Simulation summary

With HSE06, we obtain for a nanosheet of CdCl2-type cobalt(II) chloride (layer count 3) a net spin moment of 1.00 μ_B/atom.

Calculations on monoclinic intermetallic Pt$_3$Pd$_7$ (C2/m, No. 12) with LDA (remark: doubtful: it includes the strain energy of another functional's geometry) yield an E$_f$ of 0.00 eV/atom.

With r2SCAN, we obtain for the (010) surface of Zr2Ta2MoC5 (Imm2) (9.0 Å film) an electron work function of 3.42 eV.

With PBEsol, we obtain for the (11$\bar{2}$0) face of rhombohedral titanium cobalt silicide TiCoSi$_4$ (R$\bar{3}$m, No. 166) (film thickness 7.2 Å) a near-Fermi-level density of states (DOS, window half-width ≈ 0.2 eV) of 0.680 states/eV per atom.

As measured, MnTe2 (Pa-3) has a formation enthalpy of -125.6 kJ/mol. With rVV10, we obtain for trigonal manganese ditelluride (MnTe$_2$) (P$\bar{3}$m1, No. 164) an E$_f$ of -0.17 eV/atom.

Calculations on the (001) face of monoclinic cobalt chromium telluride CoCr$_2$Te$_4$ (C2/m, No. 12) (film thickness 11.6 Å) with HSE06 yield an electron work function of 5.03 eV.

With PBEsol, we obtain for TaNb6Ru7 (C2/m) a volume of 15.5 Å3/atom.

With PBEsol, we obtain for the (11$\bar{2}$0) face of rhombohedral YCaSeS (R3m, No. 160) (film thickness 5.9 Å) a surface energy γ of 1.06 J/m^2.

With r2SCAN+rVV10, we obtain for Ru substituting for Ir in Ir3In7 (Im-3m) (1 in 12) (remark: doubtful: the k-mesh, or the interpolation on it, may be too coarse) an energy of substitution of 0.86 eV.

When MgO2 (Pa-3) is measured, the optical gap is 4.41 eV (nanostructure, UV-Vis absorption). With HSE06, we obtain for Li substituting for Mg in MgO2 (Pa-3) (1 in 16) a calculated width of the largest electronic gap close to E$_F$ of 5.652 eV, a calculated E$_{gap}$ (HOMO-LUMO) of 0.291 eV, a total magnetization of the cell of 1 μB and a largest atomic spin magnetic moment of 0.092 μB.

With rVV10, we obtain for a Ge-on-O substitution in monoclinic AgNCO (P2$_1$/m, No. 11) (1-in-8 replacement) a total magnetization of the cell of 2 μB.

With rSCAN, we obtain for Ca substituting for Na in KNaTa2O6 (Fm-3m) (1 in 4) (remark: doubtful: it includes the strain energy of another functional's geometry) an energy of substitution of -1.77 eV.

With r2SCAN+rVV10, we obtain for the (110) face of cubic intermetallic MgRhNiIn (F$\bar{4}$3m, No. 216) (film thickness 4.4 Å) an electron work function of 4.02 eV.

Calculations on rhombohedral strontium niobium oxide SrNbO$_3$ (R$\bar{3}$c, No. 167) with PBEsol+DMFT yield a largest paramagnetic-state d-shell local moment at long times of 0.154 μB and a largest instantaneous d-shell magnetic moment of 1.494 μB.

Calculations on a neutral O vacancy (site 2 of 6) in MgZnO2 (Pmm2) (32-atom cell, from the pure elements) with PBEsol yield a ΔE$_f$ of 4.28 eV.

With SOGGA, we obtain for the (110) face of orthorhombic intermetallic CaPtZn$_3$ (Cmcm, No. 63) (film thickness 10.3 Å) an electron work function of 4.00 eV.

Calculations on a Zr-on-Mo substitution in trigonal molybdenum mononitride (MoN) (P3m1, No. 156) (1-in-18 replacement) with r2SCAN yield an energy of substitution of -2.91 eV.

Calculations on the neutral As vacancy in xenotime-type scandium arsenate (calculated in a cell of 36 atoms) with PBEsol yield a total magnetization of the cell of 1 μB and a largest atomic spin magnetic moment of 0.369 μB.

With rMS-RPBEl, we obtain for CaRh3O4 (Pm-3n) a near-Fermi-level density of states (DOS, window half-width ≈ 0.4 eV) of 0.844 states/eV per atom.

Calculations on the (100) surface of TbRu2P2 (I4/mmm) (4.0 Å film) with PBEsol yield an average nearest-neighbor distance of 2.394 Å, a geometric slab thickness excluding atomic radii of 2.104 Å and a shortest interatomic contact of 2.273 Å.

Calculations on tetragonal ordered Mg$_{0.2}$Hg$_{0.4}$Zn$_{0.4}$Se (I$\bar{4}$m2, No. 119) with r2SCAN+D4 yield a volume of 25.7 Å3/atom.

Calculations on the (010) surface of Mo2C (Pnnm) (5.2 Å film) with r2SCAN+SOC yield a near-Fermi-level density of states (DOS, window half-width ≈ 0.2 eV) of 0.846 states/eV per atom.

Calculations on a neutral Bi vacancy in NaFe2BiO6 (R3) (40-atom cell) with r2SCAN yield a total magnetization of the cell of 29 μB and a largest atomic spin magnetic moment of 3.171 μB.

Calculations on tetragonal yttrium cobalt aluminum germanide Y$_2$CoAl$_4$Ge$_2$ (I4/mmm, No. 139) with r2SCAN yield a volume of 18.2 Å3/atom.

Calculations on the (100) face of tetragonal scandium hafnium tantalum oxide ScHfTaO$_6$ (P4$_2$nm, No. 102) (film thickness 7.2 Å) with PBEsol yield an EA of 4.31 eV.

With r2SCAN, we obtain for a neutral Ba-on-Zn antisite defect in rhombohedral barium zinc chromium oxide BaZnCr$_2$O$_8$ (R$\bar{3}$, No. 148) (calculated in a cell of 48 atoms) a mean outward NN displacement Δr around the defect of 0.441 Å and a largest displacement of a host atom of 0.464 Å.

Calculations on the (100) face of tetragonal barium palladium phosphide BaPd$_2$P$_4$ (I4/mmm, No. 139) (film thickness 3.4 Å) with HSE06 yield an electron work function of 4.59 eV.

Calculations on YSc2Al2N5 (C2/m) with PBE0 yield a calculated E$_g$ of 2.61 eV.

With PET-OMat-S (machine-learned potential), we obtain for the neutral Co vacancy in tetragonal calcium cobalt palladium germanide CaCoPdGe$_2$ (I$\bar{4}$m2, No. 119) (25 atoms per supercell, pure elements as reference) a ΔE$_f$ of 0.66 eV.

Calculations on a Cu-on-Si substitution in CsCl-type ruthenium monosilicide (Pm$\bar{3}$m, No. 221) (1-in-16 replacement) with r2SCAN+SOC yield a near-Fermi-level density of states (DOS, window half-width ≈ 0.4 eV) of 0.216 states/eV per atom.

Calculations on the (11-20) surface of ZrCuGa (P-6m2) (10.4 Å film) with PBEsol yield an electron work function of 4.36 eV.

Calculations on the (10-10) surface of RhNi2Te6 (P-31m) (17.5 Å film) with r2SCAN yield a near-Fermi-level density of states (DOS, window half-width ≈ 0.2 eV) of 0.498 states/eV per atom.